DFT results

As measured, HfSe2 (P-3m1) has a smallest direct gap of 2.02 eV (1T, reflectivity). HSE06@PBE predicts that 1T-HfSe2 in P-3m1 has a calculated minimum direct energy gap of 2.252 eV.
Experimentally, InAs (cubic, F-43m) has an electron affinity of 4.9 eV. HSE06 gives the (10-10) wurtzite InAs surface in P6$_{3}$mc, No. 186 (3.8 Å thick) a CBM depth below vacuum of 3.50 eV.
PW91 gives FeO in Fm-3m a magnetic moment per atom of 2.00 μB/atom.
PBEsol predicts that Li replacing Mg (13-fold site) in MgAl in P2/m, No. 10 (with 5.56% lithium) has a density of electronic states g(E) within roughly 0.4 eV on either side of the Fermi level of 0.415 states/eV per atom.
HSE06 predicts that the (001) surface of TiGeO4 in P-421m (17.6 Å film) has a calculated energy gap of 3.27 eV.
r2SCAN predicts that a two-dimensional crystal of ordered GeTe$_{0.75}$S$_{0.25}$Se (remark: doubtful) has a workfunction of 5.42 eV.
PBEsol gives the (11-20) ScInO$_{3}$ surface in R3c, No. 161 (10.8 Å thick) a mean distance to the closest neighbouring atom of 2.045 Å, a film thickness (nucleus to nucleus) of 10.04 Å and a minimum interatomic distance of 1.908 Å.
PW91 predicts that the (100) CoFe surface in C2/m, No. 12 (8.5 Å thick) has a density of electronic states g(E) within roughly 0.2 eV on either side of the Fermi level of 0.979 states/eV per atom, a spin polarization around the Fermi energy of -69.12 % and a largest single-site spin moment (m$_{max}$) of 2.852 Bohr magnetons.
PBEsol predicts that neutral B in an interstitial position in rutile RhO$_{2}$ (O-rich case, periodic cell with 24 atoms) has a formation energy of -2.34 eV.
PBE predicts that ordered Sc$_{0.125}$In$_{0.125}$Ga$_{0.25}$Al$_{0.5}$N in I4mm, No. 107 has a mass per unit volume of 5.433 g cm⁻³, a mean distance to the closest neighbouring atom of 2.022 Å, a length of lattice vector a of 4.306 Å, a c lattice constant of 17.11 Å, a mean interatomic distance between scandium and its 6 nearest neighbouring atoms of 2.193 Å and a mean interatomic distance between indium and its 6 nearest neighbouring atoms of 2.212 Å.
PBEsol gives Sb substituting for Sn in ZnSnO3 in R32 (1 in 8) (remark: doubtful: it includes the strain energy of another functional's geometry) a substitutional energy of 1.50 eV.
PBE predicts that ZrSi$_{2}$ in Fddd, No. 70 has a length of lattice vector a of 5.112 Å, a b-axis length of 8.693 Å and a c lattice constant of 8.990 Å.